{"compound": "NiAs-type chromium(II) telluride", "system": "under biaxial strain of -3% in the (0001) plane", "measured": "unstrained CrTe (P63/mmc): saturation moment per atom = 1.065 μB (10 K, magnetisation against field)", "method": "BLYP", "magnetic moment per atom [μB per atom]": 1.99}
{"compound": "ordered GdGe₀.₅Si₀.₅", "space_group": "Amm2, #38", "system": "under biaxial strain of -0.8% in the (001) plane", "method": "PBEsol", "magnetic moment per atom [μB per atom]": 3.63}
{"compound": "NaCo₂Ga₃O₈", "space_group": "Pmna, #53", "method": "PBE+U", "magnetic moment per atom [μB per atom]": 0.00}
{"compound": "Sr3MgCrO6", "space_group": "C2/c", "method": "PBE+U", "magnetic moment per atom [μB per atom]": 0.18}
{"compound": "FePtPdNi", "space_group": "Cmmm, #65", "method": "revPBE", "magnetic moment per atom [μB per atom]": 1.07}
{"compound": "SrBi2Fe2O7", "space_group": "R32", "method": "r2SCAN", "magnetic moment per atom [μB per atom]": 0.00}
{"compound": "CoPtAl2", "space_group": "P4/mmm", "method": "PBE", "magnetic moment per atom [μB per atom]": 0.19}
{"compound": "CsMnP", "space_group": "P4/nmm, #129", "system": "ferromagnetic order", "method": "PW91", "magnetic moment per atom [μB per atom]": 0.55}